First-principles data

[PBEsol] monoclinic InTe (indium(II) telluride) (space group C2/m, #12), (010) slab, film 8.8 angstroms in thickness: EA = 4.48 eV
[PBE] orthorhombic S1 Se1 Te4 Zn6 (space group C222, #21) (remark: doubtful): static dielectric constant = 11.9
[HSE06@PBE] monoclinic Ge1 N8 Si5 (space group Pm, #6), C(N) defect (site 7 of 8), sublattice concentration 1/16: calculated maximum gap around the Fermi energy = 3.019 eV, calculated HOMO-LUMO gap = 2.019 eV, net spin magnetic moment per cell = 1 μB, highest spin moment of any atom = 0.224 μB
[r2SCAN] tetragonal Au6 Hf1 In6 Zr3 (space group I-42m, #121): N(E) within ~0.4 eV of EF = 0.590 states/eV per atom
[LAK] orthorhombic Mg1 O3 Zn2 (010) (space group Imm2, #44), film 19.4 angstroms in thickness: EA = 4.17 eV
[revPBE+D3(BJ)] orthorhombic Mg1 O2 Zn1 (010) (space group Pmmn, #59), film 4.2 angstroms in thickness (remark: doubtful: it includes the strain energy of another functional's geometry): surface formation energy = 1.53 J/m²
[HSE06@PBE] chalcopyrite magnesium silicon nitride (110) (space group I-42d, #122), film 6.5 angstroms in thickness: EA = 2.58 eV
[PBE] cubic O3 S1 Zn4 (space group P-43m, #215), V(O)^0 defect, 32-atom host supercell, chemical potentials taken from the elemental phases: E_form = 3.71 eV
[PBEsol] tetragonal Ba1 Cd1 F1 Sb1 (100) (space group P4/nmm, #129), film 9.1 angstroms in thickness: ionisation energy = 3.18 eV
[PBEsol] tetragonal O6 Sr2 Ti1 Zr1 (space group P4/m, #83): hole conductivity effective mass (directional harmonic mean) = 1.233 m_e, modulus of rigidity (Hill average) = 102.3 GPa, isotropic Young's modulus in the Voigt–Reuss–Hill (VRH) scheme = 254.7 GPa, maximum phonon frequency at Γ (simulation cell) = 782.0 cm^-1, ν (Hill average) = 0.245, polycrystalline longitudinal elastic wave velocity vl = 7.552 km/s
[PBE] B3 beryllium monosulfide (110), film 20.7 angstroms in thickness: EA = 3.61 eV
[PBE] tetragonal Hf1 Se2 Si2 Zr1 (space group P4mm, #99): atomic volume = 19.0 Å3/atom
[PBEsol] MoPt2-type VNi2 (001), film 11.3 angstroms in thickness: vacuum work function = 5.00 eV
[r2SCAN] half-Heusler NiMnSb (space group F-43m, #216), Cu(Ni) defect, x_Cu = 25%: N(E) within ~0.4 eV of EF = 0.214 states/eV per atom, net spin magnetic moment per cell = 17.05 μB, highest spin moment of any atom = 4.003 μB
[PBE] LuNaSSe (space group I41md), neutral Na-on-Lu antisite, 32-atom cell, from the pure elements: E_form = 4.90 eV
[r2SCAN] cubic Cd1 Na2 Pb1 (space group F-43m, #216), V(Pb)^0 defect, 32-atom host supercell, chemical potentials taken from the elemental phases (remark: doubtful: it includes the strain energy of another functional's geometry): E_form = 1.34 eV
[PBE] orthorhombic Ga1 In2 N3 (100) (space group Cmc2_1, #36), film 10.4 angstroms in thickness: surface formation energy = 1.37 J/m²
[PET-MAD-S 1.6 (machine-learned potential)] cubic Al3 Pb1 (space group Pm-3m, #221) (remark: doubtful: the cell and its end members may not have kept one structure): mixing energy relative to Pb and Al in the Fm-3m structure = 333.8 meV atom⁻¹
[PBEsol+D3] monoclinic Hg1 Te6 Zn5 (010) (space group Cm, #8), film 6.5 angstroms in thickness: ionisation energy = 5.23 eV
[r2SCAN] monoclinic Al1 In2 O6 Sc1 (space group Cm, #8): hole conductivity effective mass (directional harmonic mean) = 3.465 m_e
[vdW-DF-cx] hexagonal Ir1 Mn3 (0001) (space group P6_3/mmc, #194), film 8.0 angstroms in thickness (remark: doubtful): vacuum work function = 5.16 eV
[r2SCAN] IrCoGeSi (space group P21), (100) surface, 4.6 Å film: surface formation energy = 1.31 J/m²
[SevenNet-0 (machine-learned potential)] alpha-cristobalite germanium(IV) oxide: formation energy = -1.66 eV atom⁻¹; vs lab value: GeO2 (phase not stated): formation enthalpy -580 kJ/mol, or -2.004 eV/atom (298 K)
[PBE] TiC (space group P63/mmc), (0001) surface, 8.6 Å film: EA = 4.06 eV
[LDA] triclinic Al1 As2 Ga3 P2 (space group P1, #1), Pb(Al) defect, sublattice concentration 1/4 (remark: doubtful): net spin magnetic moment per cell = 0.453 μB, highest spin moment of any atom = 0.087 μB
[SevenNet-l3i5 (machine-learned potential)] cubic As3 Bi1 Fe4 V4 (space group P-43m, #215): incompressibility = 150 GPa
[PBEsol] rhombohedral Cd1 Hg1 S1 Te1 (space group R3m, #160): unit cell dimension a = 4.358 Å, cell length c = 21.46 Å, D_calc = 6.669 g/cm3, average nearest-neighbor distance = 2.613 Å, minimum interatomic distance = 2.544 Å
[RPBE] orthorhombic BiSeI (bismuth selenide iodide) (space group Pnma, #62), (010) slab, film 6.3 angstroms in thickness: EA = 4.07 eV; vs lab value: BiSeI (Pnma): electron affinity 4.1 eV (film, UPS ionisation energy minus the measured optical gap)
[PBE] monoclinic Mn2 O4 Y1 (space group C2/c, #15), Fe(Mn) defect (site 1 of 2), x_Fe = 25% (remark: not the ground state): net spin magnetic moment per cell = 17 μB, highest spin moment of any atom = 4.394 μB
[r2SCAN] trigonal C3 Ge1 Si4 (space group P3m1, #156): N(E) within ~0.4 eV of EF = 0.191 states/eV per atom
[PBE] D03 Fe3Co (110) (space group Fm-3m, #225), film 6.0 angstroms in thickness: vacuum work function = 4.79 eV
[PBEsol] ZrO2 (zirconium(IV) oxide), (001)-oriented film, around 8 angstroms thick, outermost oxygen swapped out for sulfur: average nearest-neighbor distance = 2.134 Å, z_max − z_min of the atomic positions = 8.210 Å, separation between a replacement atom and the closest atom in the rest of the thin film = 2.426 Å